* BaCa6O17P4(01-12) surface (R-3m, No. 166), top layer half a plane of BaO, then 2 O, from the bulk band edges: HSE CBM depth below vacuum -0.33 eV
* KLaTe2 (R-3m, No. 166), vacancy on the lanthanum sublattice: HSE (remark: further charges may be stable) E(3+/2+) - E_VBM 0.31 eV, E_CBM - E(3+/2+) 1.89 eV, E(2+/1+) - E_VBM 0.49 eV, E_CBM - E(2+/1+) 1.72 eV, E(1+/1-) - E_VBM 1.07 eV, E_CBM - E(1+/1-) 1.13 eV
* CuNi(10-11) surface (P63/mmc, No. 194), top layer half a plane of Cu, then Ni: r²SCAN local moment on the nickel atoms nearest the surface 0.68 Bohr magnetons
* SrMg3SiN4 (I41/a), Li on Sr's site: DD-RSH-CAM (remark: further charges may be stable) E(0/1-) - E_VBM 0.93 eV, E_CBM - E(0/1-) 3.48 eV
* 2H-Se2W (P63/mmc, No. 194), nitrogen interstitial: r²SCAN+rVV10 with HSE06 band edges spectral width of the emission at room temperature (e⁻ capture, initial q = 0) 0.17 eV
* InAl3N4 (Cm), Er on In's site: r²SCAN with HSE06 band edges number of unpaired electrons outside 4f shells in charge state +1 1, number of unpaired electrons outside 4f shells in charge state 0 0.00
* ordered Sc0.125Ga0.875N (Cm, No. 8), gallium on the nitrogen site, site 2a at 0.69 0 0.0: HSE (remark: further charges may be stable) E(4+/1+) - E_VBM 1.55 eV, E_CBM - E(4+/1+) 1.83 eV, E(1+/0) - E_VBM 1.98 eV, E_CBM - E(1+/0) 1.40 eV, E(0/1-) - E_VBM 2.64 eV, E_CBM - E(0/1-) 0.74 eV
* AlB2-type B2Sc, B–Sc antisite pair, charge: 0: r²SCAN (remark: ends as another defect, in which an exchanged atom lies far from the site that it was given) formation energy of a close antisite pair 10.91 eV
* BaLa5Te8(101) surface (I-4, No. 82), top layer half a plane of Te, then La and Te: r²SCAN+rVV10 work function φ 3.52 eV
* Cr3.75V1.25Si3 (I4/mcm, No. 140), random substitutional alloy: r²SCAN mixing enthalpy ΔH_mix 2.4 meV per atom, regular solution parameter Ω 0.021 eV per shared site, crystallographic density Dx 5.71 g/cm³, deviation from Vegard's law, (V − V_Vegard)/V_Vegard 1.0 %
* Ca5Pd2(110) surface (C2/c, No. 15), top layer Ca, then Pd: r²SCAN surface energy σ 0.71 J/m2
* Ag2ZnSnTe4 (I-4), Sb on Sn's site: r²SCAN+rVV10 with HSE06 band edges unpaired electron count at charge +1 0.00, unpaired electron count at charge 0 1, unpaired electron count at charge -1 0.00
* CrCs2F10H4(10-1) surface (P21/c, No. 14), top layer F, then F and H, from the bulk band edges: r²SCAN+U CBM depth below vacuum 6.82 eV
* AuPO4 (C2/c), (001) surface, ending in half a plane of Au over O, from the bulk band edges: r²SCAN ionization potential (IP) 7.00 eV
* higher manganese silicide Mn4Si7: r²SCAN atomic volume 11.7 Å^3/atom [experiment: volume = 12.12 Å³/atom (diffraction)]
* orthorhombic-I HfO2 (Pbca), Hf vacancy, in the growth that favours it most: r²SCAN with HSE06 band edges E_form (EF at midgap) 2.36 eV
* α-Ge3N4, neutral vacancy on the nitrogen sublattice, site 6c at 0.0 0.68 0.04, N-rich: r²SCAN defect formation enthalpy ΔHf 3.10 eV
* bixbyite In2O3 (Ia-3, No. 206), gallium–carbon complex (Ga_In–C_O): HSE (remark: C_O–Ga_In(+6) may not be converged) E(6+/4+) - E_VBM 1.57 eV, E_CBM - E(6+/4+) 1.03 eV
* CCdN2 (R-3m, No. 166): r²SCAN shortest C–N bond length 1.23 angstrom, shortest Cd–N bond length 2.37 angstrom
* As2BiO8Y(110) surface (I-4m2, No. 119), top layer 2 O, then YAs, from the bulk band edges: r²SCAN ionization potential (IP) 7.41 eV
* Ba3CrN3 (P63/m), neutral Cr vacancy, Cr-rich: r²SCAN defect formation enthalpy ΔHf 4.20 eV
* 2H-MoS2 (P63/mmc), F on S's site, in the growth that favours it most: r²SCAN+rVV10 with HSE06 band edges E_form (EF at midgap) 1.40 eV
* KBH4 (P42/nmc), Si on B's site: r²SCAN with HSE06 band edges unpaired electron count at charge +1 0.00, unpaired electron count at charge 0 1, unpaired electron count at charge -1 0.00
* BaAuSF (Cmme), S vacancy: HSE E(1+/0) - E_VBM 0.02 eV, E_CBM - E(1+/0) 2.34 eV, E(0/2-) - E_VBM 1.95 eV, E_CBM - E(0/2-) 0.41 eV